Simulation summary

DFT-r2SCAN predicts that Li₃B₅O₉ [C2] has a calculated band gap of 5.59 eV. r2SCANh predicts that olivine-type Mg₂SiS₄ has a calculated band gap of 4.09 eV. DFT-r2SCAN gives Cr₃O₅ [C2/c] a calculated band gap of 0.00 eV. r2SCANh gives KLiMg2P2 [P4/nmm] a calculated band gap of 2.71 eV. r2SCAN+rVV10 predicts that HgAgK₂Cl₆ [P2₁/c] has a calculated band gap of 0.53 eV. DFT-PBE predicts that Sr₂XeO₆ [P2₁/c] has a calculated band gap of 2.04 eV. DFT-r2SCAN gives Pd₃CaS₄ [Pm3̄n] a calculated band gap of 0.00 eV. DD-r2SCANH with spin-orbit coupling predicts that Cu₂O [Pn3̄m] has a calculated band gap of 1.73 eV. Experimentally, it has a band gap of 2.0 eV (bulk). HSE06 with spin-orbit coupling gives CuSi₄P₃ [Pmm2] a calculated band gap of 0.22 eV. DFT-PBE gives Ti₃O₂N₂H [P3̄m1] a calculated band gap of 0.00 eV. DFT-PBE predicts that Fe₂C [P4₂/mnm] has a calculated band gap of 0.00 eV. r2SCAN+rVV10 gives Tl₄Se₂O₇ [Cm] a calculated band gap of 2.84 eV. DFT-HSE06 predicts that half-Heusler RhTiSb [F4̄3m] has a calculated band gap of 1.48 eV. DFT-HSE06 gives KPbI3F2 [I4mm] a calculated band gap of 2.20 eV. DFT-r2SCAN gives W₉Ce₂O₂₇ [Cmmm] a calculated band gap of 0.00 eV. DD-r2SCANH with spin-orbit coupling predicts that MgBa₂F₆ [Fm3̄m] has a calculated band gap of 11.62 eV. DFT-HSE06 predicts that SrGeTeO₆ [P312] has a calculated band gap of 5.19 eV. GW (G0W0@r2SCAN) predicts that BaIBr [Pnma] (start: r²SCAN) has a calculated band gap of 5.65 eV. Measurements on it find an optical gap of 5.3 eV (78 K). DFT-HSE06 predicts that Ca₂H₁₃B₃ [Cm] has a calculated band gap of 5.35 eV. r2SCAN+rVV10 gives Be₁₃K [Fm3̄c] a calculated band gap of 0.00 eV. DFT-PBE predicts that NbBiBa₂O₆ [R3̄] has a calculated band gap of 2.19 eV. Experiment gives NbBiBa2O6 (double perovskite, R-3) a band gap of 2.8 eV (film, 300 K, UV-vis-NIR absorption). DFT-HSE06 predicts that VAlN₂ [P6₃/mmc] has a calculated band gap of 1.29 eV. DFT-HSE06 predicts that Mo₂CuCsO₈ [P3̄m1] has a calculated band gap of 2.36 eV. r2SCAN+rVV10 gives HgPb₂Cl₆ [P1̄] a calculated band gap of 3.02 eV.